- quartz (SiO2) (space group P3_121), (0001) surface, 9.2 Å film: RPBE valence band maximum below the vacuum level 8.27 eV; vs measured: SiO2 (amorphous): ionisation energy 9.4 eV
- GeSi2 (space group C2/m), (100) surface, 11.8 Å film, hydrogen-capped: HSE06@PBE valence band maximum below the vacuum level 4.91 eV
- In2GaN3 (space group Cmc2_1), (100) surface, 15.6 Å film: LDA valence band maximum below the vacuum level 5.52 eV
- Si2N2O, (010) surface slab, about 8 Å thick: PBE+D3 valence band maximum below the vacuum level 6.57 eV
- antifluorite K2O (space group Fm-3m), (110) surface, 11.2 Å film: PBE valence band maximum below the vacuum level 2.50 eV
- CdZnTe2 (space group R3m), (11-20) surface, 6.6 Å film: PBEsol+D3(BJ) valence band maximum below the vacuum level 5.27 eV
- orthorhombic GeS (space group Pnma), sheet, 1 layer: rev-vdW-DF2 valence band maximum below the vacuum level 5.22 eV; vs measured: GeS (orthorhombic (GeS-type, Pnma)): ionisation energy 5.7 eV (photoemission)
- WMoTe4 (space group Pmma), 2D sheet, 1 layer: r2SCAN valence band maximum below the vacuum level 4.90 eV
- CuPt-ordered Ga2PAs (space group R3m), (11-20) surface, 6.0 Å film: WC valence band maximum below the vacuum level 5.20 eV
- Ga2BSbAs2 (space group P3m1), (11-20) surface, 5.8 Å film: r2SCAN valence band maximum below the vacuum level 5.15 eV
- Lu4S5O (space group C2), (100) surface, 19.6 Å film: HSE06+D3(BJ) valence band maximum below the vacuum level 6.18 eV
- HfWO4 (space group P21), (100) surface, 9.8 Å film: LAK valence band maximum below the vacuum level 4.71 eV
- Cd2HgS2Se (space group P3m1), (11-20) surface, 6.4 Å film: RPBE valence band maximum below the vacuum level 5.47 eV
- hexagonal Na3Bi (space group P6_3/mmc), (0001) surface, 14.4 Å film: PBE valence band maximum below the vacuum level 2.80 eV
- wurtzite InN, (11-20) surface, 9.0 Å film: PBE valence band maximum below the vacuum level 5.32 eV
- SiGe (space group P3m1), (11-20) surface, 4.0 Å film, hydrogen-capped: r2SCAN valence band maximum below the vacuum level 5.14 eV
- CuZnO2 (space group Pmma), (110) surface, 7.9 Å film: r²SCAN+D3(BJ)-ATM valence band maximum below the vacuum level 4.68 eV
- GaSb, (110) surface slab, about 9 Å thick, with P for the outermost Sb: PBEsol+D3 valence band maximum below the vacuum level 4.74 eV
- HfO2 (space group Pca21), (100) surface, 7.8 Å film: PBEsol valence band maximum below the vacuum level 7.24 eV
- GeCrTe3, Sc substituting for Cr in a sheet, 1 in 6: PBE valence band maximum below the vacuum level 4.98 eV
- NbS2Cl2 (space group C2/m), sheet, 2 layers: PBE valence band maximum below the vacuum level 5.51 eV
- SnGeSeO3, 2D sheet: PBEsol valence band maximum below the vacuum level 6.71 eV
- In2AlAs2Sb (space group P3m1), (11-20) surface, 4.3 Å film: PBE valence band maximum below the vacuum level 5.15 eV
- ZrSiO4, (001) surface slab, about 8 Å thick: HSE06@PBE valence band maximum below the vacuum level 8.70 eV